Calculated properties

crystal & symmetry & system & lab value & functional & remark & result \\
\hline
SrCdBiH & P3m1, no. 156 & - & - & hybrid DFT (HSE06) & - & calculated minimum vertical gap between the valence and conduction bands 1.01 eV \\
sulvanite Cu$_{3}$NbSe$_{4}$ & - & - & smallest direct gap = 2.45 eV (powder, optical absorption) & hybrid DFT (HSE06) & - & calculated minimum vertical gap between the valence and conduction bands 2.79 eV; ρ$_{calc}$ 5.27 g/cc; signed distance to the hull of all other phases (positive above) -131 meV per atom \\
KTl(CN)4 & Cmmm & - & - & hybrid DFT (HSE06) & - & calculated minimum vertical gap between the valence and conduction bands 5.63 eV \\
Nd$_{3}$AgSiS$_{7}$ & P6$_{3}$, no. 173 & - & - & hybrid DFT (HSE06) & 4f levels left out & calculated minimum vertical gap between the valence and conduction bands 2.78 eV \\
CsPbBiS3 & P21/m & - & - & hybrid DFT (HSE06) & - & calculated minimum vertical gap between the valence and conduction bands 1.81 eV; calculated energy gap including spin-orbit interaction 1.11 eV \\
CsZnScS$_{3}$ & Cmcm, no. 63 & - & - & hybrid DFT (HSE06) & - & calculated minimum vertical gap between the valence and conduction bands 3.24 eV \\
Cd$_{3}$I$_{4}$Cl$_{2}$ & Pmmn, no. 59 & - & - & hybrid DFT (HSE06) & - & calculated minimum vertical gap between the valence and conduction bands 3.45 eV \\
NaAlSi$_{3}$O$_{8}$ & C2, no. 5 & - & - & hybrid DFT (HSE06) & - & calculated minimum vertical gap between the valence and conduction bands 6.81 eV \\
ScAl3N4 & Pmn21 & - & - & hybrid DFT (HSE06) & - & calculated minimum vertical gap between the valence and conduction bands 5.06 eV \\
NaAcS$_{2}$ & R$\bar{3}$m, no. 166 & - & - & hybrid DFT (HSE06) & - & calculated minimum vertical gap between the valence and conduction bands 4.01 eV \\
ZnBeSe2 & I-42d & - & - & hybrid DFT (HSE06) & - & calculated minimum vertical gap between the valence and conduction bands 3.61 eV \\
rock-salt CsBr & - & NSP calculation & CsBr (Pm-3m): band gap = 7.3 eV & DFT (r2SCAN) & - & calculated minimum vertical gap between the valence and conduction bands 4.90 eV \\
Ca$_{2}$TiGeO$_{6}$ & P2$_{1}$/c, no. 14 & - & - & DFT (r2SCAN) & - & calculated minimum vertical gap between the valence and conduction bands 2.86 eV \\
Na$_{5}$HfNb$_{3}$O$_{12}$ & P3, no. 143 & - & - & hybrid DFT (HSE06) & - & calculated minimum vertical gap between the valence and conduction bands 3.83 eV \\
Ga$_{3}$IrTeS$_{2}$ & Cm, no. 8 & - & - & hybrid DFT (HSE06) & - & calculated minimum vertical gap between the valence and conduction bands 2.38 eV \\
PbSnI$_{4}$ & C2/m, no. 12 & - & - & hybrid DFT (HSE06) & - & calculated minimum vertical gap between the valence and conduction bands 2.53 eV; calculated energy gap including spin-orbit interaction 1.96 eV \\
SrSeBr & P21/c & - & - & hybrid DFT (HSE06) & - & calculated minimum vertical gap between the valence and conduction bands 2.25 eV \\
Tl$_{3}$ScCl$_{6}$ & Fm$\bar{3}$m, no. 225 & - & - & hybrid DFT (HSE06) & - & calculated minimum vertical gap between the valence and conduction bands 3.90 eV \\
MgSnN$_{2}$ & P$\bar{4}$m2, no. 115 & - & MgSnN2 (alloy, Fm-3m): band gap = 2.3 eV & hybrid DFT (HSE06) & - & calculated minimum vertical gap between the valence and conduction bands 2.03 eV; ρ$_{calc}$ 5.15 g/cc \\
NaCoBeH6 & P3m1 & - & - & hybrid DFT (HSE06) & - & calculated minimum vertical gap between the valence and conduction bands 4.30 eV \\
3R-MoS$_{2}$ & - & - & - & hybrid DFT (HSE06) & - & calculated minimum vertical gap between the valence and conduction bands 2.14 eV \\
Cu$_{2}$HgSiSe$_{4}$ & I$\bar{4}$2m, no. 121 & - & - & hybrid DFT (HSE06) & - & calculated minimum vertical gap between the valence and conduction bands 0.93 eV \\
CsRbCu2Se2 & Amm2 & - & - & hybrid DFT (HSE06) & - & calculated minimum vertical gap between the valence and conduction bands 2.54 eV \\
Si2ON2 & Cmc21 & - & - & hybrid DFT (HSE06) & - & calculated minimum vertical gap between the valence and conduction bands 6.68 eV \\
GeO$_{2}$ & I$\bar{4}$2d, no. 122 & - & GeO2 (rutile, P42/mnm): band gap = 4.68 eV (10 K, optical absorption) & hybrid DFT (HSE06) & - & calculated minimum vertical gap between the valence and conduction bands 6.03 eV \\
TlBH$_{4}$ & P4/nmm, no. 129 & - & - & hybrid DFT (HSE06) & - & calculated minimum vertical gap between the valence and conduction bands 5.09 eV \\
Rb2HgF4 & I4/mmm & - & - & hybrid DFT (HSE06) & - & calculated minimum vertical gap between the valence and conduction bands 5.23 eV \\
GaSnO(BO$_{3}$) & Pnma, no. 62 & - & - & hybrid DFT (HSE06) & - & calculated minimum vertical gap between the valence and conduction bands 3.93 eV \\
Th$_{2}$O$_{2}$NCl & Pmmn, no. 59 & - & - & r2SCAN+rVV10 & - & calculated minimum vertical gap between the valence and conduction bands 3.22 eV \\
Na$_{4}$InBr$_{5}$ & I4/m, no. 87 & - & - & hybrid DFT (HSE06) & - & calculated minimum vertical gap between the valence and conduction bands 3.25 eV \\
KTlF$_{2}$ & R$\bar{3}$m, no. 166 & - & - & hybrid DFT (HSE06) & - & calculated minimum vertical gap between the valence and conduction bands 4.64 eV \\
Bi(OH)S & P2$_{1}$, no. 4 & - & - & hybrid DFT (HSE06) & - & calculated minimum vertical gap between the valence and conduction bands 2.42 eV \\